{"formula": "RuAl", "sg": "Pm-3m", "case": "under uniaxial tension along [211], all other stress components relaxed", "xc": "DFT (r2SCAN)", "remark": "this method missed its lab check; run without spin, though a magnetic state lies lower at the highest stress; in r2SCAN an instability sets in before the peak", "theoretical tensile strength, taken at the first true-stress peak [GPa]": 27.6, "ideal strength normalized by Young's modulus": 0.090}
{"formula": "I in place of one Si atom in the top plane of the Si-terminated NbSi2(10-12) surface", "case": "I relaxes off the site", "xc": "rev-vdW-DF2", "height of I relative to the top atomic plane of the clean surface [Å]": 1.27, "I off-centering distance [Å]": 1.76, "distance from the iodine atom to its nearest niobium neighbor [Å]": 2.84, "AIM atomic charge q_I [e]": -0.46, "maximum host-atom displacement [Å]": 0.29}
{"formula": "PCl3 on beta-Si3N4 (0001) having 6.0 NH2/nm² plus 6.0 NH/nm²", "case": "coverage 0.67 × 10¹⁴ cm⁻², molecular state", "xc": "rev-vdW-DF2//r²SCAN+rVV10", "remark": "not checked against measurements", "electronic adsorption energy ΔE_ads, exothermic negative [eV]": -0.72}
{"formula": "pair of neutral Ne and Ga atoms in vacuum", "case": "lowest-energy state found, μ > 0 for Ga(δ+) polarity", "xc": "scalar-relativistic r²SCAN", "electric dipole moment at an internuclear distance of 2.8 Å [D]": -0.31}
{"formula": "reaction cyclo[CH2CHCHCHCHCH]* → C6H6* + H* on Si-terminated tetragonal WSi2(112)", "xc": "rev-vdW-DF2", "remark": "not checked against measurements", "energy of reaction with all species adsorbed separately [eV]": -0.22}
{"formula": "H/Cu(100) with 23.7 H atoms nm⁻² adsorbed on the originally clean surface", "case": "simulation cell with a 1.01 nm² cross-section parallel to the surface", "xc": "r²SCAN+rVV10", "remark": "a rebuilt layer, which a real surface needn't reach", "n_bb,broken per simulation cell": 24}
{"formula": "gas-phase reaction Zr(OMe)4(NH2Me) → Zr(OMe)4 + MeNH2", "xc": "CCSD(T)//PBE0-D3(BJ)", "remark": "not checked against measurements", "enthalpy of bond dissociation at 298 K [kJ mol⁻¹]": 66.3}
{"formula": "reaction Al(C2H5)2(MeCp)* → Al(C2H5)(MeCp)* + C2H5* on Al/Sc-terminated Al3Sc(111)", "xc": "optB88-vdW//rev-vdW-DF2", "remark": "the same calculation in rev-vdW-DF2 missed its lab check", "activation energy from the adsorbed reactant [eV]": 0.53, "E_TS relative to the gas-phase reactant [eV]": -1.23}
{"formula": "NiCo2S4", "sg": "Fd-3m", "xc": "DFT (r2SCAN)", "cell parameter a [Å]": 9.301, "measured": "a = 9.384 Å (powder)"}
{"formula": "layered hexagonal (held flat) Al0.75Sc0.25N with B on 8.33% of the cation sites", "case": "clamped to the wurtzite phase's (0001) plane at +1% biaxial strain, one quasi-random Al32Sc12B4N48 cell", "xc": "DFT (r2SCAN)", "remark": "not checked against measurements", "a-axis lattice constant [Å]": 3.242, "lattice parameter c [Å]": 4.520}
{"formula": "pristine bixbyite-type In2O3(111)", "case": "Cl atom (bonded to 3 In of the surface) of the adsorbed product of the step MoO2Cl2 → MoO2Cl* + Cl*, surface coverage 0.56 nm⁻²", "xc": "HSE06 ΔSCF on r²SCAN+rVV10 geometries", "remark": "its lab check passed, but had no case like this; the product may have lower forms", "Cl 2p3/2 XPS peak position on a binding-energy scale zeroed at the adsorbate-free surface's vacuum level and calibrated with one measured line [eV]": 204.55}
{"formula": "the gas-phase reaction WCl5 + HOSiH2OSiH2OH → W(OSiH2OSiH2OH)Cl4 + HCl", "case": "second reactant: a molecular model of a pair of neighbouring silanols; surface modeled: silica", "xc": "ωB97M-V//ωB97X-D3(BJ)", "remark": "not checked against measurements; a proton relay through the neighboring OH wasn't searched, and can be far lower; strong spin-orbit coupling is left out", "doublet TS enthalpy relative to isolated reactants (T = 298 K) [kJ mol⁻¹]": -21.5}
{"formula": "tetragonal (P42/nmc) ZrO2 with Mg on 3.12% of the cation sites and compensating vacancies on 1.56% of the O sites", "case": "stress-free, one quasi-random Zr31MgO63 cell", "xc": "DFT (LDA)", "remark": "not checked against measurements", "average high-frequency dielectric constant ε_∞": 5.51}
{"formula": "amorphous indium gallium zinc oxide with an atomic ratio of In:Ga:Zn = 1:1:4", "case": "Zn atom (bonded to 4 O; 3.73 Å from the defect) (the lower in shift of 2 such) at an O vacancy holding one H (charge +1; as H on metal; the missing O was bonded to 4 Zn; nearest metals Zn at 2.0 Å, Zn at 2.0 Å, Zn at 2.0 Å, Zn at 3.0 Å and Zn at 3.4 Å)", "xc": "DFT (r2SCAN)", "remark": "not checked against measurements; a learned potential made the glass; without the cell's charged background, about 0.2 eV higher per unit of positive charge; with the core hole its sign may differ", "ΔE_B(Zn 1s, initial state) with respect to the pristine-film Zn average [eV]": -0.19, "initial-state ΔBE(Zn 1s) vs. the same atom without the defect [eV]": 0.01}
{"formula": "TiN(111), with a full layer of O in the places of the next N, after adsorbing 9.7 F per nm²", "case": "reaction F(g) → F(surface), simulation cell with a 0.93 nm² cross-section parallel to the surface", "xc": "RPBE//r²SCAN+rVV10", "remark": "not checked against measurements; a rebuilt layer, which a real surface needn't reach", "coverage-averaged reaction energy, 0 → this coverage [eV]": -4.35}
{"formula": "reaction RuO(C2H5)F3* + H* → RuOF3* + C2H6* on the Ru(0001) surface", "xc": "harmonic transition-state theory on RPBE//rev-vdW-DF2", "remark": "only an estimate, as no saddle converged", "200 °C forward rate constant per site at unit coverages, log10(k/s⁻¹)": 1.4, "300 °C forward rate constant per site at unit coverages, log10(k/s⁻¹)": 3.5, "400 °C forward rate constant per site at unit coverages, log10(k/s⁻¹)": 5.0, "log10 of the reverse reaction rate per site in s⁻¹ at unit coverages and 300 °C": -1.0}
{"formula": "bond-breaking step HCOOH* → COOH* + H* on oxygen-precovered molybdenum (110), 10.7 O nm⁻²", "case": "1.12 nm² of surface per periodic cell", "xc": "r²SCAN+rVV10//rev-vdW-DF2", "remark": "the same calculation in rev-vdW-DF2 missed its lab check on clean surfaces' barriers; the layer rearranges into a lower form than its reference; the layer has a lower arrangement that the search missed; the barrier may be far too high, as the path may not begin at the reactant's lowest pose; counts from the reactant's rearranged layer; the top may be too high, as its layer is in a higher form than the reactant's", "activation energy from the adsorbed reactant [eV]": 0.74, "E_a of the reverse step, with the products adsorbed apart as the reference [eV]": 1.50}
{"formula": "the gas-phase ion-pair formation e⁻ + SiMe3(tBu) → SiMe2(tBu)⁺ + CH3⁻ + e⁻", "xc": "PBE0-D3(BJ)//ωB97X-D3(BJ)", "remark": "not checked against measurements", "thermodynamic threshold (T = 0 K) [eV]": 9.93}
{"formula": "NaTl-type LiZn", "case": "orientation-averaged, single crystal, diffuse surface scattering (p = 0)", "xc": "PBEsol + a Boltzmann size-effect model", "remark": "not checked against measurements; its bulk resistivity comes from a calculation that missed its lab check", "line resistivity at 295 K (5 nm CD, aspect ratio 1) [micro-ohm cm]": 23.2, "line resistivity at 295 K (10 nm CD, aspect ratio 1) [micro-ohm cm]": 15.0, "line resistivity at 295 K (20 nm CD, aspect ratio 1) [micro-ohm cm]": 10.9, "line resistivity at 295 K (50 nm CD, aspect ratio 1) [micro-ohm cm]": 8.49}
{"formula": "the gas-phase dissociative electron attachment e⁻ + TiEtCl → TiEt⁻ + Cl", "xc": "PBE0-D3(BJ)//ωB97X-D3(BJ)", "remark": "not checked against measurements", "thermodynamic threshold (T = 0 K) [eV]": 4.39}
{"formula": "free-standing ZrO2 slab (parent phase: tetragonal P42/nmc, orientation: (100), cation layers: 8)", "case": "3.6 × 3.6 × 5.2 Å cell setting, surface peroxide formed by adding 3 O per face per 37 Å² cell", "xc": "r²SCAN+rVV10", "remark": "not checked against measurements; it may have no barrier to the lower form; only metastable; the k-mesh can miss a band edge", "average bulk-based EA of the two surfaces [eV]": 2.28}
{"formula": "amorphous SiO2 surface bearing 4.1 OH groups per nm²", "case": "reaction [C2H3O2]* + HfI4 → I* + [C2H3O2]HfI3 at a full inhibitor layer of acetic acid (bound by AcOH + OH* → C2H3O2* + H2O; 3.4 per nm²), cell footprint 1.45 nm²", "xc": "r²SCAN+rVV10", "remark": "one patch of a glass that a learned potential made; the slab has a lower form", "d_TS(Hf–O), reacting atoms [Å]": 2.41, "d_TS(I–Si), reacting atoms [Å]": 2.68, "d_TS(Hf–I), reacting atoms [Å]": 3.03, "d_TS(O–Si), reacting atoms [Å]": 2.18}
{"formula": "a-SiCN:H with 39 at.% H (modeled as Si36N22C28H54)", "case": "one He atom, lowest-energy interstitial site of one cell, centre 2.82 Å from the nearest pristine host atom, shortest contact with the host He···H 2.82 Å", "xc": "r²SCAN+rVV10", "remark": "not checked against measurements; the glass is a bond-switching model", "incorporation energy relative to the isolated gas species (negative if bound) [eV]": -0.03, "ZPE correction to the solution energy [eV]": 0.01}
{"formula": "the gas-phase reaction ScCl3(py) → ScCl3 + pyridine", "case": "py: pyridine", "xc": "PBE0-D3(BJ)", "r(Sc-N), leaving ligand, reactant geometry [Å]": 2.229, "sum of Wiberg-Mayer bond orders to the leaving ligand": 0.41, "relaxed force constant of the cleaved bond, before cleavage [N/m]": 121, "QTAIM charge of the leaving ligand in the reactant [e]": 0.10, "vertical electronic dissociation energy (unrelaxed fragments) [kJ mol⁻¹]": 182}